Simulation summary

TaTiN2 (P4/mmm) (+0.8% biaxial strain in the (001) plane) was studied in DFT-LDA, where its lowest Γ-point phonon frequency excluding acoustic modes (imaginary reported as negative) equals 158.1 1/cm.

TiSiC2 (P-4m2) was studied in GGA-PBEsol, where its calculated minimum direct band gap equals 0.364 eV.

Al₃As₂Sb (I4̄m2) was studied in MACE-MPA-0 (machine-learned potential), where its Voigt–Reuss–Hill shear modulus equals 29.51 GPa, its Young's modulus (Voigt–Reuss–Hill average) equals 77.25 GPa, its elastic constant C11 equals 112.0 GPa, its elastic constant C12 equals 31.06 GPa, its elastic constant C13 equals 56.42 GPa and its elastic constant C33 equals 94.58 GPa.

Ga₆Se₇ (P2₁/m) (pressurized to 2 GPa) was studied in DFT-LDA, where its V/N equals 20.0 Å^3/atom.

Mo₃WS₈ (Imm2) was studied in DFT-LDA, where its heat of formation equals -1.17 eV/atom.

Within PBE+D3(BJ), W4SeTe7 (Pm) is found to have a lattice parameter a of 6.198 Å, a b lattice parameter of 3.461 Å, a c lattice constant of 13.52 Å, a theoretical density of 9.783 g cm⁻³, a mean nearest-neighbour distance of 2.721 Å and a β angle of the conventional unit cell of 91.87 deg.

TiCuAl (P3m1) was studied in PET-OMat-S (machine-learned potential), where its Voigt–Reuss–Hill shear modulus equals 30.95 GPa, its Young's modulus (Voigt–Reuss–Hill average) equals 83.93 GPa, its elastic constant C11 equals 143.4 GPa, its elastic constant C12 equals 60.78 GPa, its elastic constant C13 equals 65.39 GPa and its elastic constant C33 equals 220.1 GPa.

Within GGA-PBE, Ta₃Nb₂C₅ (C2/m) (ε_biax = +1.2% in the (001) plane) is found to have a density of states N(E) averaged over approximately EF ± 0.2 eV of 0.342 states/eV per atom, a strain energy of 6.632 meV per atom and a ⟨σ∥⟩ (tension positive) of 7.832 GPa.

CuAgGa₂Se₄ (I4̄) was studied in TPSS (remark: doubtful: it includes the strain energy of another functional's geometry), where its heat of formation equals -0.42 eV/atom.

CdHg₅S₆ (P1) was studied in HSE06@PBE, where its calculated minimum direct band gap equals 2.130 eV.

Within WC, delafossite copper(I) chromite (remark: not the ground state) is found to have a maximum site-projected spin moment of 2.672 μB. In the lab, it shows an ordered moment of 2.8 μB (single crystal, for Cr, 5 K, neutron diffraction).

beta-trisilicon tetranitride (uniaxial [0001] strain of +2.25%) was studied in PET-OMAD-S+D3(BJ) (machine-learned potential), where its V/N equals 10.5 Å^3/atom. Experiment gives unstrained Si3N4 (P63/m) a volume of 10.39 Å³/atom (200 K, diffraction).